compound  space group  case  theory  calculated E_gap [eV]  measured
zinc-blende indium nitride  -  -  MS-PBEl  0.00  band gap 0.61 eV (zincblende, direct)
V2MoAl  P42/mmc, #131  -  PBEsol+DMFT  0.00  -
Ag2Al  Cmmm  +1% uniaxial strain along [010]  LAK  0.00  -
CsMg2Hg2As3  Pmmm, #47  -  HSE06 hybrid DFT  0.61  -
AlBN2  C2/m, #12  -  HSE06@PBE  4.32  -
Zr2PdZn  Fm-3m  -  rev-vdW-DF2  0.00  -
ZrPtSi  Pnma, #62  -1% uniaxial deformation along [001]  HSE06 hybrid DFT  0.00  -
ZnV2O6 (zinc metavanadate)  C2, #5  -3% [100] uniaxial strain, lateral dimensions fixed  HSE06 hybrid DFT  4.13  ZnV2O6 (C2): optical gap 2.09 eV (from a Tauc plot for an indirect gap, at an unstated temperature, by diffuse reflectance, on a powder)